DFT results

ordered Ge$_{0.25}$Si$_{0.75}$ (R3m), ε$_{biax}$ = +1% in the (0001) plane by LDA (remark: without LO-TO splitting) -> maximum zone-center phonon frequency (no LO-TO splitting) 492 1/cm; vs measured: Ge0.25Si0.75 (diamond-type random alloy, Fd-3m): highest zone-centre phonon 502 cm⁻¹ (film, 300 K, Raman scattering)
rhombohedral Na2TiMoO6 (R3), biaxially strained by -3% in the (0001) plane by PBEsol (remark: doubtful) -> direction-averaged hole mass m$_h$ (harmonic mean) 2.250 m_0
Li2BiNbO6 (P4/m), at 4 GPa by SevenNet-0 (machine-learned potential) -> volume 12.2 Å³/atom
RhCuAl$_2$ (Fm$\bar{3}$m), under +3.38% shear between [001] and [110] by PBE (remark: doubtful) -> shear stress 3.088 GPa